NaAg15Ga16Se24S8 (P1), (011) surface by r2SCAN (remark: perhaps lowered by a distortion) -> surface energy σ 0.5 J/m^2
olivine-type ZnTm2S4 by r2SCAN -> cell volume per atom 23 Å³/atom [experiment: volume = 23.21 Å³/atom (diffraction)]
Mg2SnSe4 (Pnma) by r2SCAN -> cell volume per atom 25 Å³/atom
V2GdK2RbO8 (P-3m1) by r²SCAN+U -> crystallographic density D_x 3.86 g/cm^3, energy relative to competing phases 1 meV per atom
Ba4Cu (P63/mmc) by vdW-DF3-opt2 -> cell volume per atom 49 Å³/atom
Pd4AlSi (Pnma) by r2SCAN -> crystallographic density D_x 9.13 g/cm^3, energy relative to competing phases 35 meV per atom, cohesive energy (E_coh) 4.83 eV per atom, D(E_F) 0.29 per eV per atom
calcium metatantalate (100) (Pm-3) by G0W0@r²SCAN, with the vacuum from r²SCAN (remark: the crystal distorts in a learned potential) -> E_vac − E_VBM at the G0W0 level 8.04 eV, electron affinity χ at the G_0W_0 level 3.69 eV
Al2Hf4CN (10-10) (P-3m1) by r2SCAN -> surface energy σ 1.8 J/m^2